{"formula": "Ba2 F1 In1 O3", "sg": "P4/nmm, #129", "xc": "r2SCAN", "cell volume per atom [Å³/atom]": 17}
{"formula": "Zr3Hg2H4", "sg": "I4/mmm", "xc": "r2SCAN+rVV10", "cell volume per atom [Å³/atom]": 13}
{"formula": "Cr1 N3 Th2", "sg": "Immm, #71", "xc": "r2SCAN", "cell volume per atom [Å³/atom]": 15}
{"formula": "half-Heusler ThNiSn", "experimental value": "volume 23.35 Å³/atom (diffraction)", "xc": "r2SCAN+rVV10", "cell volume per atom [Å³/atom]": 23}
{"formula": "NV (charge state −1) in diamond with a C-13 isotope fraction of 3.55% under an applied strain of (−1.5, +1.5, 0)%", "xc": "r2SCAN hyperfine tensors", "number of nuclear memory qubits per defect": 1.42}
{"formula": "Cl–Si(O)–NH–Si–SH dimers at +1.2% strain", "xc": "r2SCAN ΔSCF with a full core hole", "right-atom Si 2p BE shift [eV]": 1.10}
{"formula": "H–Si(NH)–O–Si–CN dimers at +0.5% strain", "xc": "r2SCAN ΔSCF with a full core hole", "N 1s BE shift [eV]": -0.81, "Si 2p chemical shift for the left atom [eV]": 1.20}
{"formula": "CuAlO₂–CuGaO₂ alloy (50% CuGaO₂) doped with Mg to 10^20.14 cm⁻³, grown at 950 °C, anion share 0.8, copper share 1 and a hydrogen partial pressure of 10^−2 bar, with a post-growth anneal at 600 °C", "xc": "r2SCAN", "remark": "hydrogen from H2 or its compound with the anion, whichever gives it the lower chemical potential; in holes, at the solubility limit", "base-10 logarithm of the doping limit per cm³": 20.99}
{"formula": "Pd/Rh/Au(111) at +2% strain", "xc": "RPBE", "d-band centre (ε_d) [eV]": -1.83}
{"formula": "Te–Sn in 4 µm of silicon, doped to 6.2e14 cm⁻³", "xc": "drift-diffusion with capture rates from HSE06-corrected PBE levels and PBE couplings", "log10 dark current [A/cm²]": -19.2}
{"formula": "Cd4 Si1 Te6", "sg": "Cc, #9", "xc": "r2SCAN+rVV10", "magnetic moment [μB/atom]": 0.0}
{"formula": "HfO2: polar orthorhombic HfO2 with 1 Al and 3 H added, and 1 Hf removed, structure 67ee1a", "xc": "PBEsol", "net change in energy since the start [eV]": -0.41}
{"formula": "PdPtCu", "sg": "P-3m1", "case": "(0001) surface", "xc": "RPBE", "energy of oxygen adsorption with the revised Perdew–Burke–Ernzerhof (RPBE) functional [eV]": 1.60, "RPBE adsorption energy of OH [eV]": 1.08, "DFT-RPBE adsorption energy of atomic oxygen minus that of OH [eV]": 0.52}
{"formula": "Al4 N1 Na1 O6 Ra1", "sg": "P6₃mc, #186", "xc": "PBEsol", "calculated direct band gap [eV]": 4.44}
{"formula": "Cd1 La2 Ni2", "sg": "Cmmm, #65", "xc": "r2SCAN+rVV10", "formation energy from the elements [eV per atom]": -0.3}
{"formula": "Re4 Si2 Tb1", "sg": "Cmmm, #65", "xc": "r2SCAN", "cell volume per atom [Å³/atom]": 17}
{"formula": "Cu2 In1 O4 Sc1", "sg": "P2/m, #10", "xc": "the study of doping limits (r2SCAN, against HSE06's band edges)", "lowest Fermi level attainable by p-type doping, referenced to the VBM [eV]": -0.27, "n-type dopability limit below the conduction-band minimum (CBM) [eV]": 0.74}
{"formula": "Cr2 O7 Zn1", "sg": "C2, #5", "xc": "r2SCAN+U", "calculated density [g/cm^3]": 3.43}
{"formula": "Cu1 Na1 Te1", "sg": "P4/nmm, #129", "xc": "the study of doping limits (r2SCAN+rVV10, against HSE06's band edges)", "lowest Fermi level attainable by p-type doping, referenced to the VBM [eV]": -1.09, "n-type dopability limit below the conduction-band minimum (CBM) [eV]": 1.51}
{"formula": "Ag1 Ba2 Pt1", "sg": "P2₁/m, #11", "xc": "r2SCAN", "formation energy from the elements [eV per atom]": -0.6}
{"formula": "B1 Ir2 K1 Si1", "sg": "I4mm, #107", "xc": "r2SCAN", "formation energy from the elements [eV per atom]": -0.4}
{"formula": "Pt1 Th1 Zn1", "sg": "Pnma, #62", "xc": "r2SCAN", "cell volume per atom [Å³/atom]": 21}
{"formula": "I2 Ta1 Te2", "sg": "P1̄, #2", "xc": "HSE06", "calculated direct band gap [eV]": 1.09}
{"formula": "matlockite-type BaBrF", "xc": "r2SCAN+U, at the ground state's structure", "predicted position of the Eu(II) 5d state below the host CB edge [eV]": 0.17}
{"formula": "NdMg2", "sg": "Fd-3m", "experimental value": "volume 27.16 Å³/atom (diffraction)", "xc": "r2SCAN", "cell volume per atom [Å³/atom]": 27}
{"formula": "Pd2 Ti1", "sg": "I4/mmm, #139", "xc": "r2SCAN", "magnetic moment [μB/atom]": 0.0}
{"formula": "V9Pt", "sg": "R-3m", "case": "(01-15) surface", "xc": "PBE", "E_surf [J m-2]": 2.7}
{"formula": "Na3 O4 V1", "sg": "Pnma, #62", "case": "compare: structure", "xc": "LDA against the same structure", "LDA energy relative to the lower-energy structure reported for its trial [meV/atom]": 10}
{"formula": "Cl7 F1 Ir1 Pt1", "sg": "C2, #5", "case": "spin polarisation off", "xc": "r2SCAN+rVV10", "calculated density [g/cm^3]": 4.67, "E_coh [eV per atom]": 3.12}
{"formula": "Cl2 Ti1", "sg": "R3̄m, #166", "experimental value": "Cl2 Ti1 (P-3m1): formation enthalpy -121.3 kcal/mol", "xc": "HSE06+D3", "formation energy from the elements [eV per atom]": -1.8}
{"formula": "Au4 Ca5", "sg": "P2₁/c, #14", "experimental value": "volume 26.10 Å³/atom (diffraction)", "xc": "PBE", "cell volume per atom [Å³/atom]": 27}
{"formula": "Li3 Sb1 Se4", "sg": "P4̄3m, #215", "xc": "the study of doping limits (r2SCAN+rVV10, against HSE06's band edges)", "lowest Fermi level attainable by p-type doping, referenced to the VBM [eV]": 0.67, "n-type dopability limit below the conduction-band minimum (CBM) [eV]": 0.33, "minimum of the electron and hole doping limits [eV]": 0.33}